* Cu2ZnSiS4 in Pmn21: DD-RSH-CAM with spin-orbit coupling theoretical Eg 3.29 eV [observed: band gap = 3.25 eV (orthorhombic, wurtzite-derived)]
* SrCm2O4 in Cmcm: r2SCAN meta-GGA theoretical Eg 2.45 eV
* Cu₂Mg₅F₁₂ in C2/m, no. 12: HSE06 hybrid DFT theoretical Eg 3.00 eV
* TlI-type thallium bromide: HSE06 hybrid DFT theoretical Eg 2.69 eV [observed: TlBr (cubic, Pm-3m): band gap = 2.64 eV (4.2 K)]
* K₂CuAuCl₆ in C2/m, no. 12: HSE06 hybrid DFT theoretical Eg 1.03 eV
* germanium dioxide in P-3m1, no. 164: HSE06 hybrid DFT theoretical Eg 5.20 eV [observed: GeO2 (rutile, P42/mnm): band gap = 4.68 eV]
* LiVMoO₆ in Cm, no. 8: GGA-PBE theoretical Eg 2.76 eV
* Li₂Ni₇Si₃ in I4/mmm, no. 139: r2SCAN meta-GGA theoretical Eg 0.00 eV
* wurtzite-derived Mg₂SbN₃: HSE06 hybrid DFT theoretical Eg 2.70 eV
* Rb₅TlO₄ in P-1, no. 2: r2SCAN meta-GGA theoretical Eg 1.92 eV
* Li2CoFe3O6 in C2/m: r²SCAN+U theoretical Eg 1.04 eV
* Ca₂Zr₅O₁₂ in P1, no. 1: HSE06 hybrid DFT theoretical Eg 5.45 eV
* B3 silver fluoride: r2SCAN meta-GGA theoretical Eg 0.41 eV [observed: AgF (Fm-3m): band gap = 2.8 eV]
* lithium gallate in Fd-3m, no. 227: r2SCAN meta-GGA theoretical Eg 4.80 eV [observed: LiGaO2 (orthorhombic, Pna21): band gap = 5.6 eV]
* Li4SnS4 in I-4: r2SCAN meta-GGA theoretical Eg 2.96 eV [observed: Li4SnS4 (orthorhombic, Pnma): band gap = 3.54 eV]
* RbMgAs in P-6m2, no. 187: HSE06 hybrid DFT theoretical Eg 1.15 eV
* Cs2Be2(SO4)3 in Cm: r2SCAN meta-GGA theoretical Eg 5.44 eV
* Na₅VO₄F₂ in P2₁, no. 4: DD-r²SCANH theoretical Eg 8.54 eV
* BaYMn₂O₅ in P4/nmm, no. 129: r²SCAN+U theoretical Eg 0.00 eV
* indium(III) selenide in R3m, no. 160: GW (G₀W₀@r²SCAN) theoretical Eg 1.51 eV [observed: band gap = 1.42 eV (alpha, 3R rhombohedral, single crystal, UV-vis absorption)]
* Li4Al5O8 in R3m: r2SCAN meta-GGA theoretical Eg 0.00 eV
* ordered Cs₀.₅K₀.₅Sn in C2/c, no. 15: HSE06 hybrid DFT theoretical Eg 1.13 eV
* KHPOF₅ in P2₁, no. 4: HSE06 hybrid DFT theoretical Eg 8.00 eV
* MgBe₂H₆ in F222, no. 22: r²SCANh theoretical Eg 5.98 eV